DFT results

With r²SCAN, we obtain for Li₂ZnCl₄ (dilithium tetrachlorozincate) (Pmn2₁, no. 31) an electronic permittivity of 2.62.
Calculations on Sr2Rh3As (R-3m) with r²SCAN yield a density of 8.20 g/cm³, an energy above competing phases of 44 meV/atom, a cohesive energy of 4.39 eV/atom and a states at Fermi level of 0.45 per eV per atom.
With r2SCAN+rVV10, we obtain for Pt3HgTl2 (P6/mmm) a formation energy of -0.12 eV/atom.
Calculations on CaGaAl (P-6m2) with r²SCAN yield a density of 3.32 g/cm³, a cohesive energy of 3.28 eV/atom and a states at Fermi level of 0.406 per eV per atom.
Calculations on SrCu2Ga (R-3m) with GGA-PBEsol yield a logarithmic mean energy of the phonons that couple of 10.0 meV, a London penetration depth without defects of 40 nm, a coherence length without defects of 2793 nm and a product of λ and the phonons' mean square energy of 65 meV².
Calculations on Al₂O₆Te (P-31m, no. 162) with r2SCAN, of the electrons alone yield a refractive index of 1.933 and a birefringence of 0.008.
With r²SCAN, we obtain for Pd2Sb (I4/mmm) a formation energy of -0.36 eV/atom.
With DD-r2SCANH with spin-orbit coupling, we obtain for AgHgI₄Li (I-4, no. 82) an excess of the least direct gap over the band gap by DD-r2SCANH of 0.00 eV.
Calculations on Bi₃Ca₅Hg (P6₃/mcm, no. 193) with r2SCAN+rVV10 yield a density of 6.32 g/cm³, an energy above competing phases of 17 meV/atom, a cohesive energy of 3.12 eV/atom and a states at Fermi level of 0.46 per eV per atom.
Calculations on FO₂RbSe (Cm, no. 8) with r²SCAN yield a formation energy of -1.65 eV/atom.
Calculations on Ca₂NiSe (Cmcm, no. 63) with r²SCAN yield a density of 3.65 g/cm³, an energy above competing phases of 85 meV/atom, a cohesive energy of 3.97 eV/atom and a states at Fermi level of 0.24 per eV per atom.
Calculations on Ta3N5 (Cmcm) with r²SCAN yield a volume of 12.8 Å³/atom. Experiment gives it a volume of 12.82 Å³/atom (diffraction).
With r²SCAN, we obtain for YIr2Be2 (I4/mmm) a formation energy of -0.62 eV/atom.
Calculations on Be₂Cu₃H (I4/mmm, no. 139) with r²SCAN yield a calculated band gap of 0.00 eV.
Calculations on Ba₃TeO₆ (barium orthotellurate) (R-3, no. 148) with r²SCAN yield a formation energy of -2.48 eV/atom.
With r2SCAN+rVV10, we obtain for AgRbS (Cmcm, no. 63) a formation energy of -0.78 eV/atom.
Calculations on Ti3Sn (Cmcm) with r2SCAN, from the Fermi surface yield a mean plasma frequency of 1.83 eV.
With r²SCAN, we obtain for Yb3Tl2H2 (I4/mmm) a volume of 20.5 Å³/atom.
Calculations on GeInTe₃ (R-3, no. 148) with r2SCAN+rVV10 yield a density of 5.95 g/cm³, an energy above competing phases of -28 meV/atom and a cohesive energy of 3.11 eV/atom.
With r2SCAN+U, we obtain for LiFe2NbO6 (R-3) a density of 4.49 g/cm³.
Calculations on HfRh₂Zn (Fm-3m, no. 225) with r2SCAN, for the best-conducting or the mean polarisation (remark: above a zero of ε1 at 0.42 eV that is too damped to count) yield an energy of the lowest plasmon for the best-conducting or the mean polarisation of 15.00 eV.
Calculations on La₂O₂(SO₄) (lanthanum oxysulfate) (I-42m, no. 121) with r2SCAN+D4 yield a volume of 14.8 Å³/atom.
With Boltzmann equation in r2SCAN, with Be's mass set to 65.4, we obtain for BeKSb (P-6m2, no. 187) (temperature: 300, grain: 50, mass of: Be, mass: 65.4) a share of the lattice thermal conductivity that is tunnelling between modes at 300 K by the Boltzmann equation in r2SCAN, with one element's mass changed of 1 %, a share of the heat-carrying phonons' scattering that is by four-phonon collisions at 300 K by the Boltzmann equation in r2SCAN, with one element's mass changed of 12 %, a free path beyond which half of the heat is carried at 300 K by the Boltzmann equation in r2SCAN, with one element's mass changed of 36.6 nm and a mean lattice thermal conductivity in grains of 50 nm at 300 K by the Boltzmann equation in r2SCAN, with one element's mass changed of 3.47 W/(m K).
Calculations on Ba₂CeCs₂O₅ (C2, no. 5) with r²SCAN yield a calculated least direct gap of 2.53 eV.
Calculations on HBO₂ (metaboric acid) (Cc, no. 9) with r2SCAN+D4 yield a formation energy of -1.99 eV/atom. In the lab, HBO2 (phase not stated) shows a formation enthalpy of -794.25 kJ/mol (298.15 K).
With r2SCAN, of the electrons alone, we obtain for Br₃KMg (Cmcm, no. 63) a birefringence of 0.025 and a refractive index of 1.762.
Calculations on Ba₂Hg₂Sr (P4/mbm, no. 127) with r²SCAN yield a formation energy of -0.46 eV/atom.
Calculations on GeLiY (P-62m, no. 189) with r²SCAN yield a volume of 20.5 Å³/atom.
Calculations on BiIn₃Li (P4mm, no. 99) with r2SCAN+rVV10 yield a volume of 24.8 Å³/atom.
Calculations on CaIn₂ (P6₃/mmc, no. 194) with r²SCAN yield a resistivity at 300 K of 31.9 μΩ cm.
With GGA-PBEsol, we obtain for cubic perovskite CaCoH₃ a volume of 8.3 Å³/atom.
With r²SCAN, we obtain for GaRu₂V (Cmcm, no. 63) a spin polarisation of the current, negative for the minority spin of 0.0 %, a lowest plasma frequency of any direction of 0.98 eV, a highest plasma frequency of any direction of 1.23 eV, a resistivity times mean free path of 91.7 10⁻¹⁶ Ω m², a resistivity times mean free path, along the best axis of 78.6 10⁻¹⁶ Ω m² and a resistivity times mean free path, along the worst axis of 109.9 10⁻¹⁶ Ω m².